Cu2NiPt in P4/mmm by PBEsol+SOC → calculated energy gap 0.0 eV
alpha-PbO2-type GeO₂ by PBEsol → calculated energy gap 1.9 eV [experimental value: GeO2 (rutile, P42/mnm): band gap = 4.68 eV (10 K, optical absorption)]
Ni₄AuAl₃ in P4/mmm, #123 by HSE06 → calculated energy gap 0.0 eV
Cu₇P in Fm3̄m, #225 by HSE06 → calculated energy gap 0.0 eV
K₂SrMgP₂ in P4̄m2, #115, keeping the K₂CaMgP₂ lattice by GW (G0W0 from HSE06) → calculated energy gap 2.4 eV
stannite Cu₂CdGeSe₄ in I4̄2m, #121, ε_[100] = +1.6%, uniaxial by r2SCAN+D3(BJ)-ATM → calculated energy gap 0.2 eV [experimental value: unstrained Cu2CdGeSe4 (tetragonal stannite, I-42m): band gap = 1.2 eV (single crystal, 300 K, optical absorption)]
SrPb₅Te₆ in C2/m, #12 by RS-DDH → calculated energy gap 1.4 eV
CsKBe2Br6 in Cm, -1.5% biaxial strain in the (100) plane by r²SCAN → calculated energy gap 5.1 eV
MgCd₃S₄ in I4̄2m, #121 by GW (G0W0 from PBEsol) → calculated energy gap 2.6 eV
Cs2NaFeCl6 double perovskite in Fm-3m, +0.75% shear strain between [001] and [110] by PBEsol → calculated energy gap 0.7 eV [experimental value: unstrained Cs2NaFeCl6 (Fm-3m): band gap = 2.07 eV]
KIrS₂ in R3m, #160 by HSE06 → calculated energy gap 2.3 eV
Te₄AsP₃I₄ in P3m1, #156 by HSE06+D3 → calculated energy gap 1.3 eV
SrLa in P4/nmm, #129, keeping the CaLa lattice by HSE06 → calculated energy gap 0.0 eV
Hf3Pd in P4/mmm by PBEsol → calculated energy gap 0.0 eV
LaCuSi in I4̄m2, #119 by HSE06 → calculated energy gap 0.0 eV
MgCaGe₂P₄ in I4̄, #82 by r2SCAN+SOC → calculated energy gap 1.3 eV
InAl₃P₃Sb in Pmm2, #25 by HSE06 → calculated energy gap 1.5 eV
10H-SiC in P3m1, #156, +1% [0001] uniaxial strain, lateral dimensions fixed by LDA → calculated energy gap 1.9 eV [experimental value: unstrained SiC (phase not stated): band gap = 3.3 eV]
BaGeP in P6̄m2, #187 by HSE03 → calculated energy gap 0.0 eV
cubic BaZrO₃ in Pm3̄m, #221 by DD-RSH-CAM → calculated energy gap 5.9 eV [experimental value: band gap = 4.74 eV (cubic perovskite, UV-visible transmittance)]
HgCl₂ in P3m1, #156, keeping the HgBr₂ lattice by DD-r2SCANH → calculated energy gap 4.5 eV [experimental value: unstrained HgCl2 (Pnma): band gap = 4.4 eV]
BePbSb₂ in I4̄2d, #122, biaxial ε∥ = +2%, (100) plane by HSEsol → calculated energy gap 0.0 eV
Ca2TlIO6 in R3 by LC-ωPBE → calculated energy gap 9.0 eV
BiFeO₃ in R3̄c, #167 by revTPSS → calculated energy gap 0.0 eV
Fr₂PdH₆ in Fm3̄m, #225, under an applied pressure of 2 GPa by RS-DDH → calculated energy gap 5.5 eV
AgGaSe₂O₈ in C2/m, #12, biaxial ε∥ = -2%, (001) plane by HSEsol → calculated energy gap 3.4 eV
Li₂RaPbSe₄ in I4̄2m, #121 by r²SCAN → calculated energy gap 1.1 eV
BeAl₂Te₂Se₂ in P1, #1 by HSE06 → calculated energy gap 2.7 eV
RbRaF6 in Pm-3 by vdW-DF-cx → calculated energy gap 0.0 eV
Ba₃ZrSn₂O₉ in P3̄m1, #164 by DD-r2SCANH → calculated energy gap 5.6 eV
In₂O₃ in Pnma, #62 by PBEsol → calculated energy gap 0.3 eV [experimental value: In2O3 (cubic, Ia-3): band gap = 2.6 eV (indirect, forbidden)]
SnGe₇ in I4̄2m, #121 by HSE06 (remark: doubtful) → calculated energy gap 0.3 eV [experimental value: SnGe7 (alloy, Fd-3m): band gap = 0.44 eV (film, 295 K, micro-photoluminescence peak of the direct band-edge emission)]